When bulk BaZrS3 (Pnma) is measured, the band gap is 1.78 eV (powder, diffuse reflectance). r²SCAN gives the (100) perovskite BaZrS3 surface (7.1 Å thick film) a computed energy band gap of 2.0 eV.
r²SCAN predicts that the (11-20) rhombohedral InAlPSb surface in R3m (4.3 Å thick film) has a computed energy band gap of 2.0 eV.
Measurements on bulk LiGaO2 (orthorhombic, Pna21) find a band gap of 5.6 eV. DFT-LDA gives the (010) orthorhombic LiGaO2 surface in Pna2_1 (9.6 Å thick film) a computed energy band gap of 2.8 eV.
HSE06@PBE gives Hf2ZrN4 in Fd-3m a computed energy band gap of 1.9 eV.